At the r2SCAN+rVV10 level, a freestanding sheet of Pt3TeS4Se (space group R3) (1L nanosheet) shows a computed VBM–CBM gap of 1.70 eV. At the r2SCAN level, InAl4P4As(11-20) (space group R3m) (5.9-Å-thick slab) shows an ionization potential (IP) of 5.67 eV. According to HSE06, the v_Rh^× defect (4-fold site) in scandium vanadium rhodium boride (Sc2VRh5B2) (space group P4/mbm) (supercell size: 40 atoms) has a DOS near E_F (about ±0.4 eV) of 0.237 states/eV per atom, a spin polarisation in the vicinity of the Fermi level of 23.13 %, a total magnetic moment per cell of 7.049 μ_B and a max. atomic spin moment m_s of 1.503 μ_B. According to PET-OMat-S (machine-learned potential), the V_Au^× defect (site 2 of 3) in Hf-Au compound Hf3Au5 (space group P4/mmm) (supercell of 32 atoms, under gold-rich conditions) has a defect formation enthalpy ΔH_f of 1.67 eV. According to PBEsol, the (0 0 1) surface plane of potassium gold sulfide (KAuS3) (space group C2/c) (10.3-Å-thick slab) has an ionization potential (IP) of 4.95 eV. According to PBEsol, TiPtS3O (space group Cm) has an E_form of -0.89 eV atom⁻¹. According to HSE06, Ra4Mg4SbP3H4 (space group P3m1) has an E_form of -0.79 eV atom⁻¹. At the r2SCAN level, Fe substituting for Ni (11-fold site) in Ni2Ge (space group P63/mmc) (1 in 24) shows a lattice constant a of 3.988 angstrom, a cell parameter along the c axis of 5.031 angstrom, a mean distance between the dopant and its 11 nearest neighbours of 2.538 angstrom and a lattice volume change on a per-atom basis of 0.360 %. According to HSE06, Mg2Ti4CN(11-20) (space group P-3m1) (4.6-Å-thick slab) has a computed VBM–CBM gap of 0.00 eV. According to PBEsol, In3Ga2PAs4(0 1 0) (space group Cm) (6.2-Å-thick slab) has a specific surface energy of 0.65 J/m². At the HSE06+D3(BJ) level, the Sb_S defect (site 2 of 3) in Ta3MoS6Se2 (space group Imm2) (1 out of 12) shows a DOS near E_F (about ±0.4 eV) of 0.361 states/eV per atom. According to SCAN+rVV10, the (10-10) surface plane of yttrium palladium gallium germanide (Y3Pd2Ga3Ge) (space group P-62m) (12.7-Å-thick slab) has a DOS near E_F (about ±0.2 eV) of 0.467 states/eV per atom. According to r2SCAN, Mg7ReP4N12 (space group P1) (middle pair) (remark: doubtful: two programs disagree under PBEsol) has a binding energy E_b of the defect pair (negative for attraction) of -2.546 eV. At the PET-OMat-S (machine-learned potential) level, the Cr-Pt compound CrPt4 (space group I4/m) shows a C44 of 107.9 GPa, a Poisson's ratio (Voigt–Reuss–Hill average) of 0.330, an isotropic aggregate V_P of 4.151 km s⁻¹, a transverse elastic wave velocity in the polycrystal of 2.093 km s⁻¹ and a Debye temperature from elastic constants of 283.0 K. At the SevenNet-0 (machine-learned potential) level, the O_i^× defect in rubidium gold bromide (Rb4AuBr3) (space group Cmmm) (relative to the pure elements, supercell of 32 atoms) shows a defect formation enthalpy ΔH_f of -0.69 eV. At the LDA level, the (1 1 0) surface plane of Hf-Zr-Ag compound HfZrAg (space group I4mm) (11.3-Å-thick slab) (remark: doubtful: it includes the strain energy of another functional's geometry) shows a specific surface energy of 2.02 J/m². According to SCAN, a freestanding sheet of WReSe2S2 has a DOS near E_F (about ±0.4 eV) of 0.386 states/eV per atom. Measurements on BaAuSn3 (I4mm) find a volume of 27.75 Å³/atom (293 K, diffraction). At the PBEsol level, the Ba-Au-Sn compound BaAuSn3 (space group I4mm) shows a volume per atom of 27.8 Å³/atom. According to LDA, the (0 1 0) surface plane of sodium indium oxide (Na5InO4) (space group Pmmn) (11.4-Å-thick slab) has a computed VBM–CBM gap of 1.40 eV. At the LDA level, AsNbO4 (space group P-1) (remark: doubtful: it includes the strain energy of another functional's geometry) shows an E_form of -2.27 eV atom⁻¹. According to HSE06, TaMoSi2C4(11-20) (space group P3m1) (6.3-Å-thick slab) has an ionization potential (IP) of 4.57 eV. At the HSE06 level, the Pt_i^× defect in Ir2Pt6GeSi7 (space group Pm) (relative to the pure elements, supercell of 32 atoms) (remark: doubtful: it includes the strain energy of another functional's geometry) shows a defect formation enthalpy ΔH_f of 1.53 eV. At the mBEEF level, IrGe2 (space group Fm-3m) shows a DOS near E_F (about ±0.4 eV) of 0.422 states/eV per atom. According to DD-r2SCANH, cesium potassium tin fluoride (CsKSnF6) (space group C2) has a computed VBM–CBM gap of 11.95 eV. At the r2SCAN+D3(BJ)-ATM level, the (100) surface of TiSiSb (space group P4/nmm) (7.2 Å film) shows a specific surface energy of 1.66 J/m². At the HSE06 level, the (0 0 1) surface plane of potassium iridium bromide (K2IrBr6) (space group C2/m) (5.9-Å-thick slab) (remark: doubtful: it includes the strain energy of another functional's geometry) shows a specific surface energy of 0.05 J/m². According to LC-ωPBE, SrZnC2N4 (space group P21/m) has a computed largest spacing between adjacent energy levels near the Fermi level of 9.722 eV and a computed energy gap between occupied and unoccupied states of 9.722 eV. According to HSEsol, the Al_Sn defect in SnGeSe2 (space group Pmn21) (25% Al-doped) has a computed largest spacing between adjacent energy levels near the Fermi level of 0.554 eV, a computed energy gap between occupied and unoccupied states of 0.554 eV, a total magnetic moment per cell of 1 μ_B and a max. atomic spin moment m_s of 0.173 μ_B. At the MACE-MPA-0 (machine-learned potential) level, the V_Al^× defect (next to 2 Rh and 6 Ru) in Ru-Rh-Al compound Ru2RhAl3 (space group P-3m1) (relative to the pure elements, supercell of 36 atoms) shows a defect formation enthalpy ΔH_f of 3.96 eV. At the PBEsol+DMFT level, the (110) surface of InNiGe (space group F-43m) (4.2 Å film) shows a largest long-lived d-shell local moment in the paramagnetic state of 0.064 μ_B, a maximum equal-time d-shell moment of 0.978 μ_B and a quasiparticle mass renormalization of 1.183. At the BEEF-vdW level, the (1 1 0) surface plane of Cr-Pd-Au compound CrPd4Au4 (space group I4/mmm) (11.9-Å-thick slab) (remark: not the ground state) shows a computed VBM–CBM gap of 0.00 eV. At the PBEsol level, the O_N defect in zirconium tantalum nitride (ZrTa2N) (space group P4/nmm) (1 out of 8) shows a ΔE_sub of -1.19 eV.